Calculated properties

Compound	Space group	Functional	Volume [Å^3/atom]	experimental value
La₂Sn₃	P1̄, #2	DFT-r2SCAN	30.2	-
Pu4Ru7Ge6	Im-3m	DFT-r2SCAN	17.1	-
Zr₄C₃O	Cmmm, #65	DFT-r2SCAN	12.8	-
Rh5GeSi2	P2/m	DFT-r2SCAN	13.5	-
Mo₅B₆	Cmmm, #65	DFT-PBEsol	9.7	-
PbFe₂O(PO₄)₂	Pmc2₁, #26	r2SCAN+U	12.8	-
Nb₁₆V₁₅TeO₈₀	Cm, #8	DFT-PBEsol	16.5	-
Pt₂TiSi	Cmcm, #63	DFT-r2SCAN	15.0	-
Sr₇Mg₁₆HgO₂₄	Fmm2, #42	PBE0	12.1	-
SnSb₂Te₃	P3̄m1, #164	r2SCAN+rVV10	31.9	-
BaGa₂GeSe₆	P1, #1	r2SCAN+rVV10	26.5	-
RbPd₂Te₃	R3̄m, #166	DFT-r2SCAN	31.8	-
SrAl₄O₇	C2/c, #15	DFT-HSE06	13.1	volume 13.03 Å³/atom (diffraction)
NiCr₂Se₄	Fd3̄m, #227	DFT-r2SCAN	19.7	-
Mg₃Te₂Se	Cmc2₁, #36	r2SCAN+rVV10	30.7	-
Sc₃Sb₂Te	Immm, #71	r2SCAN+rVV10	25.2	-
TiAg₂	P4/nmm, #129	DFT-r2SCAN	17.2	-
MoAl₂	Cmcm, #63	DFT-r2SCAN	15.0	-
BaIrZn₃	I4mm, #107	DFT-r2SCAN	21.8	-
Cu2HgSnTe3S	Cm	r2SCAN+rVV10	27.4	-
Pt2Bi3Sb	P21	r2SCAN+rVV10	24.7	-
Ta₂AlC MAX phase	-	DFT-PBEsol	14.1	-
Zn2SiSe4	I-42m	DFT-r2SCAN	24.0	-
Sr₂Pt₅Cu₅	Cmmm, #65	DFT-r2SCAN	17.2	-